hybrid DFT (HSE06) predicts that RbBi₂F₇ (C2) has a calculated bandgap of 6.70 eV.

DFT (r2SCAN) gives Nb4Co17Be8Si11 (R3m) a crystal density of 6.64 g/cm³, an E_compound − E_competing phases of 71 meV atom⁻¹, an E_coh of 5.17 eV atom⁻¹ and a DOS(E_F) of 0.16 per eV per atom.

r2SCAN+rVV10 predicts that Pb₃Nb₄O₁₃ (R3m) has an atomic volume of 14.8 Å³ per atom.

hybrid DFT (HSE06) predicts that antifluorite Cu₂Se (Fm3̄m) has an atomic volume of 16.5 Å³ per atom. As measured, Cu2Se (F-43m) has a volume of 16.60 Å³/atom (diffraction).

DD-r2SCANH with spin-orbit coupling gives Cs2PbO3 (Cmcm) an energy by which the lowest direct gap exceeds the band gap with the DD-r2SCANH functional of 0.00 eV.

hybrid DFT (HSE06) predicts that PtIBr (Cm) has a calculated minimum vertical gap between the valence and conduction bands of 2.03 eV.

DFT (r2SCAN) gives TiKrCl₃ (P6₃/mmc) a highest magnetic moment on any atom of 0.57 μ_B, a magnetisation μ_0M of 0.00 T and a magnetic energy difference ΔE = E_other − E_FM (lowest-energy other order) of -75 meV per magnetic atom.

r2SCAN+rVV10 predicts that LiSrAgTe2 (P3m1) has an atomic volume of 28.7 Å³ per atom.

r2SCAN+U+rVV10 gives VOBr2 (C2/c) a current spin polarization P (maximized over direction) of 0.0 %, a largest altermagnetic splitting between spin-up and spin-down bands of 0.00 eV, an average AM spin splitting of 0.000 eV and an energy of the lowest non-altermagnetic order relative to the lowest altermagnetic order of -75.7 meV per magnetic atom.

HSE06+D3 gives LuOCl (R3̄m) a magnetization M of 0.00 μB/atom.

r2SCAN0 gives neighborite (NaMgF₃) a calculated bandgap of 10.89 eV.

DFT (r2SCAN) gives Gd₂OsGe (Amm2) a highest magnetic moment on any atom of 7.12 μ_B, a magnetisation μ_0M of 0.02 T, a magnitude of the spin polarization at the Fermi level of 4 % and a magnetic energy difference ΔE = E_other − E_FM (lowest-energy other order) of -6 meV per magnetic atom.

DFT (r2SCAN) predicts that LaI (P6₃/mmc) has a bulk elastic modulus of 44 GPa.

DFT (r2SCAN) gives double perovskite Ba₂PrTaO₆ (C2/m) a formation energy from the elements of -3.36 eV atom⁻¹.

DFT (r2SCAN) gives PuFe₂Si₂ (C2/m) a crystal density of 8.68 g/cm³, an E_compound − E_competing phases of -8 meV atom⁻¹, an E_coh of 4.82 eV atom⁻¹ and a DOS(E_F) of 0.82 per eV per atom.

HSEsol gives Ag4PbSnTe4 (P4mm) a calculated bandgap of 0.25 eV.

r2SCAN+U+rVV10 gives WF₅ (C2/c) a formation energy from the elements of -2.68 eV atom⁻¹. As measured, WF5 (C2/m) has a formation enthalpy of -2.517 eV/atom (alkaline hydrolysis calorimetry).

r2SCAN+rVV10 predicts that Cu4NiTiSe4 (C2) has a formation energy from the elements of -0.40 eV atom⁻¹.

DFT (r2SCAN) gives B2 YRh (Pm3̄m) a magnetization M of 0.00 μB/atom.

DFT (r2SCAN) predicts that Zr₄Al₂C₅ (P3̄m1) has a magnetization M of 0.00 μB/atom.

DFT-PBE gives A15 Zr3Au (Pm-3n) a magnetization M of 0.00 μB/atom.

DFT (r2SCAN) predicts that Os2TiSi (Fm-3m) has a bulk elastic modulus of 299 GPa.

the learned potential PET-OMATPES, at its own relaxed structure and not DFT's predicts that RbCaO7 (Pm) has a relaxed volume (MLIP only) of 14.49 Å³ per atom, a ML-potential formation energy at its own relaxed geometry of -0.944 eV atom⁻¹ and an energy above hull (E_hull) from relaxation with only a machine learning interatomic potential of 99 meV atom⁻¹.

DFT-PBE predicts that Ni₂Se (Fm3̄m) has a bulk elastic modulus of 120 GPa.